Computed values

| formula | space group | system | theory | bulk modulus B_0 [GPa] | lab value |
|---|---|---|---|---|---|
| post-perovskite NaZnF3 | Cmcm | - | MACE-MPA-0 (machine-learned potential) | 57 | bulk modulus 69.88 GPa (synchrotron X-ray diffraction in a diamond anvil cell) |
| monoclinic Ti₂TaNbC₃ | Cm, monoclinic | superlattice, 1/1 stacking | PET-OMAD-S (machine-learned potential) | 217 | - |
| hexagonal NbMoCN | P-6m2, hexagonal | superlattice, 4/4 stacking | PET-OMat-S (machine-learned potential) | 318 | - |
| tetragonal MoWB | P4/nbm, tetragonal | superlattice, 2/2 stacking | DFT-PBEsol | 329 | - |
| tetragonal La₂Rh₂Pd₂BiSbAs₂ | P4mm, tetragonal | superlattice, 1/1 stacking | MACE-MPA-0 (machine-learned potential) | 97 | - |
| rhombohedral HgBiAs | R3m, rhombohedral | - | PET-OMAD-S (machine-learned potential) | 25 | - |
| rhombohedral Sc₄RuCuAgGa | R-3m, rhombohedral | superlattice, 2/2 stacking | SevenNet-0 (machine-learned potential) | 92 | - |
| hexagonal ordered AlSb₀.₅As₀.₅ | P-6m2, hexagonal | superlattice, 3/3 stacking | DFT-PBEsol | 76 | - |
| trigonal ordered Mg₀.₅Zn₀.₅S | P3m1, trigonal | superlattice, 1/1 stacking | BLYP+U | 55 | - |
| TaNbTe4 | P3m1 | 2 + 2 superlattice | rVV10 | 39 | - |
| tetragonal MgTaPtAu | P4/mmm, tetragonal | superlattice, 2/2 stacking | DFT-r2SCAN | 155 | - |
| monoclinic BaSrEuBi₂ | P2/m, monoclinic | superlattice, 1/1 stacking | PET-OMat-S (machine-learned potential) | 25 | - |